Computed values

formula	space group	functional	longitudinal speed of sound [km/s]	transverse speed of sound [km/s]	Debye temperature [K]	observed
penroseite (NiSe2)	-	PBE	4.49	2.38	306	Debye temperature = 297 K (calorimetric)
hexagonal close-packed Os	-	r2SCAN+D3	6.02	3.56	488	longitudinal speed of sound = 5750 m/s (polycrystal, 293 K), transverse speed of sound = 3340 m/s (hcp), Debye temperature = 500 K (0 K)
Eu	Im-3m	AM05	2.11	1.24	113	Eu (phase not stated): Debye temperature = 118 K (low-temperature limit (0 K))
full-Heusler SnNbNi2	-	r2SCAN+rVV10	5.24	2.27	305	Debye temperature = 208 K (calorimetric, low-temperature specific heat)
In3La	Pm-3m	LDA	3.69	2.05	231	Debye temperature = 168.5 K (calorimetric, from lattice specific heat above 20 K)
NiLuSi3	Cmmm	revPBE	5.88	3.50	455	-
Ni2ZrSn	Fm-3m	revPBE+D3	5.13	2.51	335	Debye temperature = 318 K (Heusler)
HfRh3	Pm-3m	PBE	5.32	2.96	391	Debye temperature = 400 K (calorimetric, annealed 3 h at 1700 C)
Cu3YBa2O7	Pmmm	RPBE	5.02	2.80	376	longitudinal speed of sound = 4.2 km/s (ceramic, 300 K), transverse speed of sound = 2.6 km/s (ceramic, 300 K), Debye temperature = 375 K (calorimetric)
Bi4Pd3Ce3	I-43d	r2SCAN+D4	3.25	1.64	186	-
hcp Cd	-	PBEsol	3.14	1.59	189	longitudinal speed of sound = 2800 m/s (typical value), transverse speed of sound = 1.5 km/s (polycrystal, 293 K), Debye temperature = 209 K (calorimetric, low-temperature limit)
LaV2Al20	Fd-3m	r²SCAN	7.40	4.41	570	Debye temperature = 510 K (calorimetric, approximate value, specific heat)
monoclinic GaTe	C2/m	LDA	2.98	1.73	179	Debye temperature = 158 K (monoclinic)
BiCuOSe	P4/nmm	r²SCAN	3.85	1.94	248	longitudinal speed of sound = 3290 m/s, or 3.29 km/s (298 K), transverse speed of sound = 1.9 km/s (polycrystal, 295 K, ultrasonic pulse-echo), Debye temperature = 243 K (polycrystal, from elastic constants, from ultrasonic speeds of sound)
GGG (Ga5Gd3O12)	-	PBE	6.06	3.34	480	longitudinal speed of sound = 6.4 km/s (garnet, single crystal, 293 K, Hill average of single-crystal constants, adiabatic, ultrasonic pulse), transverse speed of sound = 3.529 km/s (garnet, single crystal, 298 K, Hill average of single-crystal constants, adiabatic, ultrasonic pulse), Debye temperature = 512 K (garnet, single crystal, from elastic constants, from measured elastic constants, Brillouin scattering)
magnetite (Fe3O4)	-	BEEF-vdW	6.74	3.20	485	longitudinal speed of sound = 7.4 km/s (magnetite), transverse speed of sound = 3407 m/s (magnetite, inverse spinel, single crystal, isotropic average from single-crystal constants, GHz ultrasonic interferometry), Debye temperature = 314 K (300 to 800 K, effective value for Fe on octahedral B site only, from recoil-free fraction, Mössbauer line areas)
V2CAs MAX phase	-	r2SCAN+D3	7.74	4.48	650	Debye temperature = 444 K (211 MAX phase, calorimetric)
hcp Hf	P63/mmc	revTPSS	3.78	2.09	248	longitudinal speed of sound = 3671 m/s, or 3.671 km/s, transverse speed of sound = 2000 m/s (hcp), Debye temperature = 252 K (99.96% purity)
geversite (PtSb2)	-	PBEsol	4.36	2.42	282	Debye temperature = 325 K (single crystal, 300 K, calorimetric, approximate, n-type, n = 2.26e18 cm-3 at 77 K, heat capacity)
ThCr2Si2-type Pd2BaAs2	-	revPBE	3.66	2.03	237	Pd2BaAs2 (ThCr2Si2-type tetragonal, I4/mmm): Debye temperature = 144 K (single crystal, calorimetric, specific heat)
antifluorite PbMg2	-	BLYP	3.44	2.08	223	Debye temperature = 275 K (from elastic constants, from measured elastic constants)
AlSb	F-43m	optB86b-vdW	4.69	2.65	282	longitudinal speed of sound = 4.85 km/s (298 K), transverse speed of sound = 2.84 km/s, Debye temperature = 292 K (zincblende, 300 K)
3C-Ag	-	vdW-DF3-opt2	3.76	1.72	221	longitudinal speed of sound = 3.6 km/s (approximate), transverse speed of sound = 1590 m/s, or 1.59 km/s (from measured elastic properties), Debye temperature = 210 K (calorimetric, from specific heat at very low temperatures)
filled skutterudite Fe4LaSb12	-	optB88-vdW	4.55	2.69	311	longitudinal speed of sound = 4.6 km/s (skutterudite, 298 K, 99% dense), transverse speed of sound = 2.71 km/s (skutterudite, 298 K, 99% dense), Debye temperature = 305 K
B4 ZnO	-	vdW-DF-cx	5.82	2.61	384	longitudinal speed of sound = 6400 m/s (hexagonal, point group 6mm, single crystal, extensional mode), transverse speed of sound = 2.84 km/s (293 K), Debye temperature = 440 K (calorimetric, adiabatic calorimetry below 20 K)
beta-brass (ZnCu)	-	OFR2	4.65	2.05	261	Debye temperature = 299 K
phenakite-type MoLi2O4	-	rev-vdW-DF2	4.74	2.38	329	-
LaNi12B6	Cmc21	PBEsol	6.61	3.59	552	-
vulcanite CuTe	Pmmn	rev-vdW-DF2	2.79	1.56	179	-
chalcopyrite CdSiP2	-	SCAN	6.00	3.32	395	Debye temperature = 282 K (chalcopyrite)
Ni3TeO6	R3	optB86b-vdW	6.59	3.40	518	-
Au	Fm-3m	AM05	3.26	1.14	149	longitudinal speed of sound = 3240 m/s (293 K, hard drawn), transverse speed of sound = 1200 m/s (293 K, hard drawn), Debye temperature = 165 K (fcc)